Calculated properties

Task: estimate the DFT-PBEsol result for Ti2InC in P63/mmc (+0.75% uniaxial strain along [11-20]).
Answer: density of states within about 0.2 eV of the Fermi energy 0.309 states/eV per atom, strain energy per atom 0.671 meV per atom and uniaxial tensile stress (negative in compression) 2.041 GPa

Q: What does PW91 give for a sheet of HgGeI4 (remark: doubtful: it includes the strain energy of another functional's geometry)?
A: The enthalpy of formation is -0.4 eV atom⁻¹.

Q: What does DFT-PBE give for Sn2Cu3Ni3 in R-3m (5 GPa)?
A: The volume change is -3.312 %.

Q: What does DFT-PBEsol give for HfSiO4 in P2_1 ((001) biaxial strain, ε = -3%)?
A: The computed E_g^dir is 4.801 eV.

Task: estimate the LDA (VWN) result for HgCl in I4/mmm ((100) biaxial strain, ε = +2%).
Answer: computed E_g^dir 2.641 eV

Task: estimate the PBE+D4 result for Al2NAs in P3m1 (in the unit cell of Al2NP).
Answer: density of states within about 0.2 eV of the Fermi energy 0.287 states/eV per atom

Q: What does DFT-PBEsol give for HgZn3S2Te2 in P3m1 (-3% biaxial strain in the (0001) plane)?
A: The computed VBM–CBM gap is 0.0 eV.

Task: estimate the DFT (LDA) result for cuprite (Cu2O).
Answer: Voigt–Reuss–Hill shear modulus 4.56 GPa, VRH-averaged elastic modulus E 13.54 GPa, C11 156.3 GPa, C12 141.5 GPa and C44 3.27 GPa
Measurements on Cu2O (Pn-3m) find a shear modulus of 10.3 GPa (Cu2O type, 293 K, Hill average from single-crystal elastic constants, ultrasonic pulse), a Young's modulus of 30.1 GPa, a C11 of 121 GPa, a C12 of 105 GPa (cuprite, simple cubic, quoted earlier experiment) and a C44 of 10.9 GPa (cubic).

Q: What does DFT (LDA) give for SnHfPb2O6 in P4/mmm?
A: The computed E_g^dir is 2.428 eV.

Q: What does DFT-PBEsol give for AuSbTe2 in P3m1?
A: The density of states within about 0.2 eV of the Fermi energy is 0.343 states/eV per atom.

Q: What does DFT-r2SCAN give for AlGaMgSe4 in I-4 (2 GPa)?
A: The static dielectric constant is 8.

Q: What does DFT-r2SCAN give for B4P2AsSb in Pmm2?
A: The electron effective mass m* is 0.30 m_e.

Q: What does SCAN give for TiZrPb2O6 in Pmm2 ((001) biaxial strain, ε = -0.75%) (remark: doubtful)?
A: The directional harmonic mean hole mass ⟨1/m_h*⟩⁻¹ is 0.530 m_e.

Task: estimate the DFT-PBEsol result for Al2PSb in R3m.
Answer: cell volume per atom 25 Å^3/atom

Q: What does DFT-PBE give for GaYSrO4 in I4mm (4 GPa)?
A: The computed E_g^dir is 4.239 eV.

Q: What does DFT-PBEsol give for Ti2AlAuO6 in Pmm2 (5 GPa)?
A: The lattice parameter a is 3.331 Å, the b is 8.698 Å, the unit-cell parameter c is 3.844 Å, the D_calc is 6.199 g/cm^3 and the avg. NN distance r_NN is 1.858 Å.

Task: estimate the DFT-PBEsol result for AlPtTa6 in P-4m2 (in the unit cell of Mo6PtAl).
Answer: density of states within about 0.4 eV of the Fermi energy 0.791 states/eV per atom

Task: estimate the PBE+D3(BJ) result for LiSbCl2I2 in P3m1 (3 GPa).
Answer: cell volume per atom 24 Å^3/atom

Task: estimate the PET-OMat-S (machine-learned potential) result for GaScY6N8 in C2/m (remark: without LO-TO splitting).
Answer: top zone-centre optical mode 569 cm^-1

Task: estimate the DFT-PBE result for K4SbTaO6 in P3 (-1.5% uniaxial strain along [0001]) (remark: without LO-TO splitting).
Answer: top zone-centre optical mode 769 cm^-1

Task: estimate the DFT-PBE result for La2Lu2Ge3 in P-6m2 (at 1.5 GPa).
Answer: density of states within about 0.2 eV of the Fermi energy 1.152 states/eV per atom

Q: What does SevenNet-0 (machine-learned potential) give for ZnScGaC2 in P-4m2?
A: The Voigt–Reuss–Hill shear modulus is 48.02 GPa, the VRH-averaged elastic modulus E is 129.2 GPa, the C11 is 183.6 GPa, the C12 is 163.3 GPa, the C13 is 83.64 GPa and the C33 is 226.6 GPa.

Task: estimate the MACE-MPA-0 (machine-learned potential) result for Be2TaVB2 in P-6m2.
Answer: cell volume per atom 9 Å^3/atom

Task: estimate the HSE06@PBE result for beta-SbO2 (uniaxial strain ε = -3% along [100]) (remark: doubtful: the step to a band edge, which was taken from another method's bands, may not hold here).
Answer: computed VBM–CBM gap 3.4 eV
Experimentally, unstrained SbO2 (phase not stated) has an optical gap of 2.95 eV (UV spectroscopy).

Task: estimate the DFT-r2SCAN result for MoW in R3 ((10-10) biaxial strain, ε = -2.4%).
Answer: unit-cell parameter c 8.530 Å, D_calc 14.79 g/cm^3, avg. NN distance r_NN 2.566 Å, minimum first-shell distance around W 2.494 Å, longest W–X distance (X = first-shell neighbor) 3.159 Å and (10-10) out-of-plane strain 2.607 %

Task: estimate the DFT-PBEsol result for a sheet of WMoS4 (+1% uniaxial strain in its plane, at right angles to a shortest lattice vector).
Answer: directional harmonic mean hole mass ⟨1/m_h*⟩⁻¹ 0.481 m_e, strain energy per atom 1.007 meV per atom and uniaxial stress (tension positive) 1.299 N/m

Task: estimate the DFT-PBE result for SnSi3O8 in C2/m.
Answer: cell volume per atom 9 Å^3/atom

Task: estimate the DFT-PBEsol result for MgKCsSe2 in P-4m2 (3 GPa).
Answer: electron effective mass m* 0.38 m_e

Task: estimate the DFT-PBEsol result for Hf2GeO6 in I4/mmm.
Answer: cell volume per atom 10 Å^3/atom

Task: estimate the DFT-PBE result for an atomically thin sheet of SnSeTe.
Answer: avg. NN distance r_NN 2.834 Å, separation of the outermost nuclei along the surface normal 3.397 Å, lattice parameter a 3.984 Å and average nearest-neighbor distance at the 6-coordinate Sn site 2.861 Å

Q: What does PET-OMat-S (machine-learned potential) give for CuSbTe2 in R3m?
A: The enthalpy of formation is 0.1 eV atom⁻¹.

Q: What does HSE06@PBE give for SnCO4 in P2?
A: The computed VBM–CBM gap is 3.5 eV.